MACE-MPA-0+D3(BJ) (machine-learned potential) run on rock-salt BaSe (space group Fm-3m, cubic) finished: volume = 35.9 Å³/atom; vs expt.: volume = 35.94 Å³/atom (diffraction)
MACE-MPA-0 (machine-learned potential) run on Cu3FeY6 (space group P-6, hexagonal) finished: volume = 23.8 Å³/atom
PET-MAD-S 1.6 (machine-learned potential) run on CdZn3S4 (space group Amm2) finished: volume = 22.0 Å³/atom
DFT-PBEsol run on NbCr3Ta2C6 (space group Pmmm, orthorhombic) finished: volume = 10.0 Å³/atom
DFT (LDA) run on ScCuAsCl (space group R3m, rhombohedral) finished: volume = 21.3 Å³/atom
SevenNet-0+D3(BJ) (machine-learned potential) run on delafossite InCuO2 (space group R-3m) finished: volume = 13.9 Å³/atom; vs expt.: volume = 13.60 Å³/atom (diffraction)
MACE-MPA-0 (machine-learned potential) run on Mg2Na2SbP (space group Cm, monoclinic) finished: volume = 29.2 Å³/atom
DFT-PBEsol run on NbHf2TiC4 (space group C2/m, monoclinic) finished: volume = 11.3 Å³/atom
PET-OMat-S (machine-learned potential) run on WK2Br6 (space group Fm-3m, cubic) finished: volume = 33.5 Å³/atom
MACE-MPA-0 (machine-learned potential) run on ordered Hf0.5Ti0.5Si (space group Pmc2_1, orthorhombic) finished: volume = 16.0 Å³/atom
DFT (LDA) run on Al2GaIn5Sb8 (space group Imm2, orthorhombic) finished: volume = 31.6 Å³/atom
DFT (LDA) run on ZrSiS (space group P4/nmm, tetragonal) finished: volume = 16.2 Å³/atom; vs expt.: volume = 16.86 Å³/atom (diffraction)
DFT-PBE run on TaReSi4 (space group C2/m) finished: volume = 13.9 Å³/atom
SevenNet-l3i5 (machine-learned potential) run on Cs3OI (space group P6_3/mmc, hexagonal) finished: volume = 42.7 Å³/atom
DFT-PBEsol run on Zn6SeTe5 (space group P1, triclinic) finished: volume = 27.0 Å³/atom
DFT (LDA) run on Ca6Ge2SO (space group Fm-3m, cubic) finished: volume = 22.9 Å³/atom
DFT-PBE run on Pd2CaGe2 (space group I4/mmm, tetragonal) finished: volume = 19.3 Å³/atom
WC run on rock-salt GaN (space group Fm-3m) finished: volume = 9.6 Å³/atom; vs expt.: GaN (P63mc): volume = 11.52 Å³/atom (diffraction)
DFT-PBEsol run on ordered Zr0.5Ti0.5Si2 (space group F222, orthorhombic) finished: volume = 15.1 Å³/atom
PET-MAD-S 1.6 (machine-learned potential) run on GeSiO4 (space group P21) finished: volume = 15.4 Å³/atom
RPBE run on W2Ni (space group I4/mmm) finished: volume = 14.7 Å³/atom
DFT (LDA) run on NiPtSi2 (space group Pmn2_1, orthorhombic) finished: volume = 13.2 Å³/atom
EAM (force field) run on CsCl-type WTa finished: volume = 16.8 Å³/atom
DFT (LDA) run on ordered Sn0.375Ge0.625 (space group P-43m, cubic) finished: volume = 25.9 Å³/atom
DFT-PBEsol run on Al2InP3 (space group Imm2, orthorhombic) finished: volume = 21.9 Å³/atom
MACE-MPA-0 (machine-learned potential) run on GeSiN2O (space group P2_1, monoclinic) finished: volume = 13.2 Å³/atom
DFT-PBE run on AlInSc2O6 (space group R3, rhombohedral) finished: volume = 11.3 Å³/atom
MACE-MPA-0 (machine-learned potential) run on Sc2InN3 (space group P-3m1) finished: volume = 12.0 Å³/atom
MACE-MPA-0 (machine-learned potential) run on FeCo (space group R-3m, rhombohedral) finished: volume = 11.6 Å³/atom; vs expt.: FeCo (Pm-3m): volume = 11.66 Å³/atom (diffraction)
MACE-MPA-0+D3(BJ) (machine-learned potential) run on SbNbO4 (space group Pmn2_1, orthorhombic) finished: volume = 15.8 Å³/atom; vs expt.: SbNbO4 (Pna21): volume = 13.47 Å³/atom (diffraction)
PBE+D3(BJ) run on Sb4SSeTe4 (space group Cm) finished: volume = 29.1 Å³/atom
DFT-PBE run on SiO2 (space group Pna2_1, orthorhombic) finished: volume = 15.5 Å³/atom; vs expt.: SiO2 (P3121): volume = 12.62 Å³/atom (diffraction)